DFT results

compound, symmetry, system, theory, remark, result, measured
BaYPt2(110), "P4/mmm, tetragonal", 5.0 Å thick, PBEsol+SOC, -, workfunction 2.58 eV, -
Ag2Zn8Ga(100), "C2/m, monoclinic", 20.1 Å thick, PBEsol, -, workfunction 4.31 eV, -
CsPbBr3, "Cmcm, orthorhombic", -, HSE06, -, volume 39.9 Å³ per atom, CsPbBr3 (Pnma): volume 39.83 Å³/atom (diffraction)
CdZn2SeTe2, I-4m2, -, PET-OMat-S (machine-learned potential), -, formation energy per atom -0.52 eV atom⁻¹, -
Y3Rh2NiIn3(10-10), "P-62m, hexagonal", 12.8 Å thick, PBEsol, -, electronic DOS in a window of about ±0.2 eV centered on the Fermi energy 0.674 states/eV per atom, -
Ta2NbSiC4(11-20), "P3m1, trigonal", 6.6 Å thick, PBEsol, -, surface energy σ 2.11 J m⁻², -
Ba4Ga, I4/m, "neutral H interstitial, 25-atom cell, Ga-rich", r2SCAN, -, defect formation energy -0.73 eV, -
delta-AuSn, "P6_3/mmc, hexagonal", -, PBEsol, -, electronic DOS in a window of about ±0.4 eV centered on the Fermi energy 0.340 states/eV per atom, -
MoNiAs(10-10), "P-62m, hexagonal", 5.2 Å thick, HSE06, -, electronic DOS in a window of about ±0.2 eV centered on the Fermi energy 0.534 states/eV per atom, -
Sr2CdTeO6, "C2/m, monoclinic", "neutral oxygen vacancy (VO) (4-fold site), 30-atom simulation cell, with respect to the elemental phases", r2SCAN+rVV10, -, defect formation energy 3.41 eV, -
Mo3B2, "P4/mbm, tetragonal", "palladium-on-molybdenum substitution (PdMo) (6-fold site), 1 of 18 replaced", PBEsol, -, electronic DOS in a window of about ±0.4 eV centered on the Fermi energy 0.499 states/eV per atom, -
GeSi9C2, Pmm2, -, r2SCAN+D3(BJ)-ATM, -, electronic DOS in a window of about ±0.4 eV centered on the Fermi energy 0.043 states/eV per atom, -
GeSbTe, "Pnna, orthorhombic", "sheet, 2 ML", HISS, -, conduction band minimum below the vacuum level 3.81 eV, -
Hf6PdGa2, P-62m, "(10-10) surface, 13.5 Å film", HSE06, -, calculated electronic band gap 0.00 eV, -
MoCu5, "P4/mmm, tetragonal", -, HISS, doubtful, electronic DOS in a window of about ±0.4 eV centered on the Fermi energy 0.370 states/eV per atom, -
GdSI, -, "bismuth-on-sulfur substitution (BiS) in a sheet, 1 of 12 replaced", r2SCAN, doubtful, conduction band minimum below the vacuum level 5.28 eV, -
RuGa2Al6, "P31m, trigonal", "neutral aluminum-on-gallium antisite (AlGa), supercell size: 27 atoms", AM05, -, electronic DOS in a window of about ±0.4 eV centered on the Fermi energy 0.297 states/eV per atom, -
Hf4Nb2Al3C3, "C2/c, monoclinic", "neutral interstitial aluminum (Al_i), 24-atom simulation cell, with respect to the elemental phases", PET-OMat-S (machine-learned potential), -, defect formation energy 0.93 eV, -
Nb3GeC, "Cmcm, orthorhombic", -, r2SCAN, -, volume 14.7 Å³ per atom, -
SrTiVO5, C2/c, "La substituting for Sr, 1 in 4", r2SCAN+D3(BJ)-ATM, -, electronic DOS in a window of about ±0.4 eV centered on the Fermi energy 0.215 states/eV per atom; spin polarization near the Fermi level 90.29 %; total spin moment m_s of the cell 5 μB; largest atomic spin magnetic moment 0.867 μB, -
Ca2Rh3Ni, "R-3m, rhombohedral", "platinum-on-nickel substitution (PtNi), 1 of 4 replaced", r2SCAN, -, electronic DOS in a window of about ±0.4 eV centered on the Fermi energy 0.829 states/eV per atom, -
Co3PdNi2(11-20), "P3m1, trigonal", 7.6 Å thick, r2SCAN+rVV10, -, electronic DOS in a window of about ±0.2 eV centered on the Fermi energy 0.850 states/eV per atom; spin polarization near the Fermi level -63.02 %; largest atomic spin magnetic moment 2.151 μB, -
SiSn(11-20), "P6_3mc, hexagonal", "film thickness: 8.4 Å, termination: H", LDA, -, IP 4.80 eV, -
Ba2BiNbO6, "C2/m, monoclinic", -, PBEsol, -, formation energy per atom -2.55 eV atom⁻¹, -